First-principles data

According to PBE+D3(BJ), Ga7InSe4S4 (Cm) has a volume of 23.6 Å^3/atom.
According to WC, β-gallium(III) nitride has a volume of 11.5 Å^3/atom. Experimentally, GaN (P63mc) has a volume of 11.52 Å³/atom (diffraction).
At the PBE level, TiNbSnSrO6 (F-43m) shows a volume of 12.9 Å^3/atom.
According to non-SCC DFTB (tight binding), α-quartz SiO2 (P3221) (-0.8% biaxial strain in the (0001) plane) has a volume of 12.1 Å^3/atom. As measured, unstrained SiO2 (P3121) has a volume of 12.58 Å³/atom (diffraction).
According to rigid-ion Morse (force field), Sn3GeO8 (I-42m) (+1.2% biaxial strain in the (001) plane) has a volume of 11.4 Å^3/atom.
At the PBE level, tantalum heminitride (P-31m) shows a volume of 13.5 Å^3/atom.
At the PET-OMAD-S (machine-learned potential) level, PtIrMo4Nb2 (Pm) (-0.8% uniaxial strain along [010]) shows a volume of 15.6 Å^3/atom.
At the PET-OMat-S (machine-learned potential) level, zinc-blende indium(III) arsenide (+2% biaxial strain in the (001) plane) shows a volume of 30.2 Å^3/atom. Experimentally, unstrained InAs (F-43m) has a volume of 27.79 Å³/atom (diffraction).
According to LDA, PtCoSi2 (P21) has a volume of 12.2 Å^3/atom.
According to LDA, CdIn2SiO6 (P-6m2) has a volume of 12.2 Å^3/atom.
At the GFN1-xTB (tight binding) level, SnSi11 (C222) shows a volume of 17.2 Å^3/atom.
At the PET-MAD-S 1.6 (machine-learned potential) level, Nb2Ti2HfN5 (R-3m) shows a volume of 10.5 Å^3/atom.
At the PBE level, BaSrZr2O6 (P4/mmm) shows a volume of 14.8 Å^3/atom.
According to r2SCAN, Ti2HfSr3O9 (P4/mmm) (+1.2% uniaxial strain along [001]) has a volume of 12.7 Å^3/atom.
According to PBE, Nb3Ta2C2N3 (Amm2) has a volume of 11.2 Å^3/atom.
At the MACE-MPA-0 (machine-learned potential) level, GaAg2LuO4 (P1) shows a volume of 14.1 Å^3/atom.